First-principles data

* Y2CoGa8 in #123, +2% uniaxial deformation along [001], cell otherwise fixed: PBE mean distance to the closest neighbouring atom 2.770 Å, shortest center-to-vertex distance in the Ga coordination polyhedron 2.492 Å, longest Ga–neighbour distance in the first coordination sphere 3.074 Å
* TiMoS4 in P-6m2, on the lattice of WMoS4: PBE+D3(BJ) (remark: doubtful) density of states within about 0.2 eV of the Fermi energy 0.160 states/eV per atom
* BAlAsSb in R3m, at 4 GPa: PBEsol density of states within about 0.2 eV of the Fermi energy 0.321 states/eV per atom
* WMo in Cmmm, +1.5% uniaxial strain along [001]: EAM (force field) wavenumber of the lowest-lying optical phonon at the Brillouin zone centre (negative if imaginary) 143.1 1/cm
* chalcopyrite lithium gallium diselenide: PBEsol conduction-band effective mass 0.23 m_0
* InS in C2/m, on the lattice of InSe: PBE+D3(BJ) mean distance to the closest neighbouring atom 2.581 Å, average nearest-neighbor distance at the 3-coordinate S site 2.609 Å
* CaCu5-type LaCo5: PBEsol net magnetization 1.18 μ_B/atom [measured: saturation moment per atom 1.18 μB (CaCu5 type)]
* In4Al2N3As3 in #25, -1% equibiaxial strain in (001): PBEsol (remark: doubtful) E(ε) − E(0) 1.137 meV/atom
* PtNi3Ge2Si2 in #6: SevenNet-l3i5 (machine-learned potential) Hill shear modulus 43.14 GPa, Hill Young's modulus EH 117.9 GPa
* silver metaniobate in #63: MACE-MPA-0 (machine-learned potential) V/N 12.6 Å³/atom [measured: AgNbO3 (Pbcm): volume 12.15 Å³/atom (292 K, diffraction)]
* RbCuAlN2 in #115, -0.5% equibiaxial strain in (001): LDA net magnetization 0.17 μ_B/atom
* ordered Ge0.25Si0.75 in #160, +1% equibiaxial strain in (0001): PBE wavenumber of the lowest-lying optical phonon at the Brillouin zone centre (negative if imaginary) 94.70 1/cm
* AgCu2Co2 in #160: EAM (force field) Hill shear modulus 39.48 GPa, Hill Young's modulus EH 107.7 GPa, C11 196.9 GPa, C12 103.0 GPa, C13 89.00 GPa, C33 235.9 GPa
* ordered Mg0.5Cd0.25Zn0.25S in #8: PBE theoretical smallest valence-to-conduction band gap at the same k-point 2.240 eV
* KLaSn2O6 in #123: r2SCAN (remark: without LO-TO splitting) top zone-centre optical mode 759 1/cm
* In2Ga3AlN6 in #8, -0.75% equibiaxial strain in (100): MACE-MPA-0 (machine-learned potential) V/N 12.7 Å³/atom